Cu substituting for Au in Sr2Au in I4/mcm (1 in 8) was studied in GGA-PBEsol, where its energy of substitution equals 1.65 eV.
Within HSE, a (101̄0)-oriented surface of Y₃FeAl₃Sn₂ in #189 (12.4 Å thin film) (remark: doubtful: it includes the strain energy of another functional's geometry) is found to have a surface energy σ of 1.16 J/m2.
Within HSE, a (001)-oriented surface of AuCu₂ in #141 (5.7 Å thin film) (remark: doubtful: the k-mesh, or the interpolation on it, may be too coarse) is found to have a work function of 4.58 eV.
A nitrogen atom occupying an oxygen lattice site in Hf₃O in #182 (on 1 of 6 sublattice sites) was studied in r²SCAN, where its DOS within ~0.4 eV of EF equals 0.516 states/eV per atom.
Within M08-HX, silver thioarsenate in #31 is found to have a theoretical bandgap energy of 4.28 eV.
Neutral zinc on the sodium site (site 1 of 2) in Na₂ZnGeO₄ in #7 (32-atom supercell, referenced to the pure elements) was studied in GGA-PBEsol, where its formation enthalpy equals 2.11 eV.
A (110)-oriented surface of RhCo in #141 (5.1 Å thin film) was studied in r2SCAN+rVV10, where its work function equals 4.57 eV.
Within HSE, neutral platinum on the vanadium site in V₂Pt₃ in #139 (25-atom supercell, Pt-rich conditions) (remark: doubtful: it includes the strain energy of another functional's geometry) is found to have a formation enthalpy of -0.52 eV.
Within GGA-PBEsol, the (11-20) surface of CdSnO3 in R3c (8.3 Å film) is found to have a surface energy σ of 1.19 J/m2.
Within HSE, a (100)-oriented surface of SrLa₄Pt₄ in #87 (14.3 Å thin film) is found to have a DOS within ~0.2 eV of EF of 0.529 states/eV per atom.
Within r²SCAN, FePt4 in I4/m is found to have a volume of 14.8 Å^3/atom.
Within GGA-PBEsol, V substituting for Ta in Ta2O5 in Cmmm (1 in 8) is found to have an energy of substitution of 2.36 eV.
A (100)-oriented surface of PtSbSe in #31 (10.2 Å thin film) was studied in SCAN+rVV10, where its work function equals 4.91 eV.
Sc₃ZnAl₂ in #123 was studied in r2SCAN+rVV10, where its volume equals 18.8 Å^3/atom.
Within HSE, a (100)-oriented surface of ScNiSn in #62 (9.9 Å thin film) is found to have a work function of 4.38 eV.
Ti substituting for Mo (site 1 of 3) in Mo3VS3Se5 in P3m1 (1 in 9) was studied in rVV10, where its DOS within ~0.4 eV of EF equals 0.390 states/eV per atom, its DOS spin polarization near EF equals -14.47 % and its max. atomic spin moment ms equals 0.776 μB.
Within r²SCAN, Sn substituting for In in Hf5NbIn2 in C2/m (1 in 8) is found to have an energy of substitution of -0.06 eV.
SnZnHg₂S₄ in #111 was studied in evGW0@PBEsol, where its theoretical bandgap energy equals 0.75 eV.
magnesium gallate in #160 was studied in GGA-PBEsol, where its ΔHf equals -2.19 eV atom⁻¹.
A (112̄0)-oriented surface of ZrTiB₄ in #191 (4.6 Å thin film) was studied in r²SCAN, where its surface energy σ equals 3.64 J/m2.
The (11-20) surface of La2Ni2AsP in P-6m2 (4.1 Å film) was studied in HSE, where its theoretical bandgap energy equals 0.89 eV.
Within r²SCAN, Ge substituting for P in Ag2CuPS4 in I-4 (1 in 4) is found to have an energy of substitution of 0.13 eV.
A tantalum atom occupying a zinc lattice site in IGZO in #160 (on 1 of 4 sublattice sites) was studied in r2SCAN+SOC, where its theoretical max. energy gap near EF equals 1.658 eV and its theoretical energy separation between the highest filled and lowest empty states equals 0.000 eV. When undoped InGaZnO4 (R-3m) is measured, the band gap is 3.27 eV (powder, optical gap).
Within HSE06+D3(BJ), InAlSe₃ in #9 is found to have a theoretical max. energy gap near EF of 2.052 eV and a theoretical energy separation between the highest filled and lowest empty states of 2.052 eV.